Simulation summary

Formula	Symmetry	Case	Method	Remark	Calculated bandgap [eV]	measured
monoclinic LaY2Ni4Zn2 (0 1 0) surface	C2/m, monoclinic	4.1 Å thick	GGA-PBEsol	-	0.00	-
monoclinic As4S3Te3	Cm, monoclinic	nanosheet, layer count 1	HSE06@PBE	-	1.34	-
hexagonal Be3N2	P6_3/mmc, hexagonal	-	SCAN+rVV10	-	3.99	Be3N2 (Ia-3): band gap = 3.8 eV (film, ellipsometry)
hexagonal ZrTaAlC (10-10) surface	P6_3mc, hexagonal	8.2 Å thick	HSE12s	-	0.00	-
tetragonal Y4ZnAl3	P4/mmm, tetragonal	-	HSEsol	-	0.00	-
orthorhombic Cs2AgCuO4 (0 1 0) surface	Amm2, orthorhombic	10.4 Å thick	HISS	-	3.44	-
orthorhombic Sn3O4 (1 0 0) surface	Pbam, orthorhombic	10.9 Å thick	HSE	-	1.63	bulk Sn3O4 (phase not stated): band gap = 2.9 eV (approximate value)
Sc2Co3Al	-	(10-10) film, about 9 Å thick (on the ordered crystal's own axes), with Ir for the outermost Co	HSE	-	0.00	-
orthorhombic BaCaPb	Pnma, orthorhombic	-	HSE12s	-	0.53	-
tetragonal SrCa2Ga2 (1 0 0) surface	I4/mmm, tetragonal	7.3 Å thick	HSE	-	0.00	-
monoclinic Na2Li2NpO5	Cm, monoclinic	-	HSE12s	-	4.36	-
orthorhombic Mn2IrO4	Cmmm, orthorhombic	-	vdW-DF-cx	-	0.00	-
Ba3Al2Sn2	-	film with its surfaces parallel to the (100) planes, around 11 angstroms thick, outermost aluminum swapped out for cadmium	r²SCAN	-	0.00	-
rhombohedral AgInSe2 (11-20) surface	R-3m, rhombohedral	5.9 Å thick	HSE	-	0.00	bulk AgInSe2 (chalcopyrite, I-42d): band gap = 1.24 eV (300 K)
cubic NbCoNiAl (1 1 0) surface	F-43m, cubic	10.4 Å thick	HSE	-	0.00	-
RhAsTe	-	(001) film, about 12 Å thick, with Bi for the outermost As	HISS	-	0.63	-
cubic TiV2Mo (1 1 0) surface	F-43m, cubic	4.3 Å thick	HSEsol+SOC	-	0.00	-
Sr2HgAsSb	Cmc21	-	sX-LDA	-	0.24	-
Hg2Zn3Te5	Cm	(010) surface, 4.4 Å film	HSEsol	doubtful: the step to a band edge, which was taken from another method's bands, may not hold here	2.50	-
Ta2MoSi2	P4/mbm	(100) surface, 6.5 Å film	r²SCAN	doubtful: the gap is so narrow that the bands may be crossed or inverted	0.12	-
Zr6CuGaGe	P-6	-	PBEsol+DMFT	-	0.00	-
orthorhombic Cs2PdSe2	Pbam, orthorhombic	-	HISS	-	2.40	-
tetragonal CaRh2Si2 (1 0 0) surface	I4/mmm, tetragonal	6.1 Å thick	GGA-PBEsol	-	0.00	-
tetragonal MgGa2Al2 (1 0 0) surface	I4/mmm, tetragonal	4.1 Å thick	HSE	-	0.00	-
rhombohedral CaMgP2Se6	R3, rhombohedral	nanosheet, 2-layer slab	r²SCAN+D3(BJ)	-	2.49	-
SrCuInSe3	P21/m	(010) surface, 8.1 Å film	HSE12	-	2.57	-
tetragonal Li2BrI (1 1 0) surface	I-42d, tetragonal	8.6 Å thick	r²SCAN	-	5.25	-
monoclinic TiV5 (1 1 0) surface	C2/m, monoclinic	3.6 Å thick	HSE	-	0.00	-
orthorhombic In4GaP3As2 (1 0 0) surface	Imm2, orthorhombic	8.3 Å thick	HSE	-	1.89	-
orthorhombic Zr2S3Se	Pmn2_1, orthorhombic	-	HSE06+D3	-	1.55	-
trigonal InSbSSe2	P3m1, trigonal	nanosheet, 2-layer slab	HSEsol	-	0.69	-
rhombohedral MoNi2Si3 (11-20) surface	R3m, rhombohedral	7.5 Å thick	HSE	-	0.00	-